Calculated properties

Formula	Symmetry	System	Functional	Remark	Magnetic moment [μB/atom]	experiment
cubic perovskite SrCoO₃	-	under biaxial strain of +2% in the (111) plane	PBEsol+U	-	0.66	unstrained SrCoO3 (cubic perovskite, Pm-3m): saturation moment per atom 0.5 μB
Fe₂PtPd₉	P4/mmm	at the lattice parameters of Fe₂PtNi₉	DFT-r2SCAN	-	0.78	-
paraelectric hexagonal YMnO3	P63/mmc	-	DFT-PBEsol	-	0.80	YMnO3 (hexagonal, P63cm): saturation moment per atom 0.04 μB (in a saturating field, average per Mn over oxygen-deficient strained film on Al2O3 with coexisting ferromagnetic and antiferromagnetic regions, SQUID magnetometry)
PdPtNi₂	P2/m	at the lattice parameters of CoPtNi₂	DFT-PBEsol	-	0.46	-
MnFePtNi	Pmmm	-	SCAN	-	0.00	-
Mn₂SbCd	P6̄m2	-	DFT-PBE	-	1.82	-
TlMnHfF7	Cmcm	-	PBE+U	-	0.50	-
Fe₂CoPt₅	P4/mmm	-	DFT-PBEsol	-	1.26	-
ordered K₀.₅Na₀.₅Mn₂O₄	Pmmn	-	DFT-r2SCAN	-	1.00	-
TiBiSc2O6	R3	-	DFT-PBE	-	0.10	-
Fe3CoPt2	P3m1	-	DFT-PBEsol	doubtful: the run may have ended in a false, metastable or unconverged electronic or spin state	1.27	-
CaIrO3-type NaCoF₃	-	-	DFT-PBEsol	-	0.60	-
ordered FeSe₀.₇₅Te₀.₂₅	Pmm2	under biaxial strain of +2% in the (001) plane	DFT-PBEsol	-	0.95	-
RbZrFeAs₂	I4̄m2	AFM stacking of FM (001) layers	DFT-PBEsol	-	0.00	-
hexagonal FeTe	P63/mmc	+1% uniaxial strain along [0001], other dimensions held	DFT-r2SCAN	-	1.07	-
MnPdCoPt₅	Pmm2	-	LAK	-	0.96	-